Calculated properties

GeSiC (Imm2), -1.5% uniaxial strain along [100] | DFT-PBEsol | cell volume per atom 14.1 Å³ per atom
PtRu3 (Pm-3m) | AM05+SOC | cell volume per atom 13.5 Å³ per atom
kesterite-type CZTS, +1.2% biaxial strain in the (001) plane | PET-OMat-S (machine-learned potential) | cell volume per atom 20.5 Å³ per atom [experiment: unstrained Cu2ZnSnS4 (I-4): volume 20.02 Å³/atom (293 K, diffraction)]
KYIn2I2Cl4 (P1) | DFT-PBEsol | cell volume per atom 35.5 Å³ per atom
Co2AgSn4 (R-3m) | MACE-MPA-0 (machine-learned potential) | cell volume per atom 20.0 Å³ per atom
GeSiO4 (I-4) | rigid-ion Morse (force field) (remark: doubtful) | cell volume per atom 18.9 Å³ per atom
Ba2MnTeO6 (Fm-3m) | PET-OMat-S (machine-learned potential) (remark: not the ground state) | cell volume per atom 14.5 Å³ per atom [experiment: volume 13.84 Å³/atom (100 K, diffraction)]
stannite Cu2ZnSiS4 (I-42m) | vdW-DF2 | cell volume per atom 19.9 Å³ per atom [experiment: Cu2ZnSiS4 (Pmn21): volume 18.26 Å³/atom (296 K, diffraction)]
Ti4GaSiN2 (P-6m2) | DFT-PBEsol | cell volume per atom 12.4 Å³ per atom
Ge2PtSe5S (Cm) | r2SCAN+rVV10 | cell volume per atom 22.2 Å³ per atom
cadmium diarsenide (I4122) | DFT-r2SCAN | cell volume per atom 25.5 Å³ per atom
Fe2GaV (Fm-3m), -2.25% biaxial strain in the (001) plane | DFT-HSE06 | cell volume per atom 10.9 Å³ per atom
SnO2 (I-4) | DFT-r2SCAN | cell volume per atom 23.3 Å³ per atom [experiment: SnO2 (P42/mnm): volume 11.91 Å³/atom (diffraction)]
NbRhPb (F-43m) | DFT-PBEsol | cell volume per atom 19.9 Å³ per atom
MgYScPd2 (I-4m2) | DFT-HSE06 | cell volume per atom 21.2 Å³ per atom
aluminum nitride (P42/mnm) | HISS | cell volume per atom 10.7 Å³ per atom [experiment: AlN (P63mc): volume 10.43 Å³/atom (diffraction)]
CuPbGeAs3 (P1) | DFT-HSE06 | cell volume per atom 24.6 Å³ per atom
CsHO (Cmc21) | DFT-HSE06 | cell volume per atom 19.4 Å³ per atom
Zr3TiO8 (P-43m), +0.8% biaxial strain in the (001) plane | SevenNet-l3i5 (machine-learned potential) | cell volume per atom 11.4 Å³ per atom
GaAl2N3 (Imm2), at 3 GPa | DFT-PBEsol | cell volume per atom 10.6 Å³ per atom
CsYIn2Cl6 (R3) | HISS | cell volume per atom 36.9 Å³ per atom
ScAgNiSn (F-43m) | DFT-PBEsol | cell volume per atom 16.8 Å³ per atom
Ti2In (Cmcm) | MS-PBEl | cell volume per atom 18.5 Å³ per atom
Al2BAs3 (I-4m2), +0.75% biaxial strain in the (001) plane | DFT-r2SCAN | cell volume per atom 19.9 Å³ per atom
diphosphorus trisulfide (R-3m) | r2SCAN+D3(BJ) | cell volume per atom 17.9 Å³ per atom
SrPd2Ga3 (P6/mmm) | DFT-r2SCAN | cell volume per atom 18.6 Å³ per atom
β-tin germanium | DFT-PBEsol | cell volume per atom 18.4 Å³ per atom [experiment: Ge (Fd-3m): volume 22.64 Å³/atom (298 K, diffraction)]
IrSbTe (P213) | PET-MAD-S 1.6 (machine-learned potential) | cell volume per atom 22.5 Å³ per atom
germanium carbide (Imm2) | DFT-r2SCAN | cell volume per atom 12.2 Å³ per atom
W3MoS4Te4 (P3m1), -3% biaxial strain in the (0001) plane | DFT (LDA) | cell volume per atom 19.3 Å³ per atom
rock-salt InN (Fm-3m) | r2SCAN+SOC | cell volume per atom 12.6 Å³ per atom [experiment: InN (P63mc): volume 15.39 Å³/atom (diffraction)]
InAl4P4N (R3m) | GFN1-xTB (tight binding) | cell volume per atom 20.8 Å³ per atom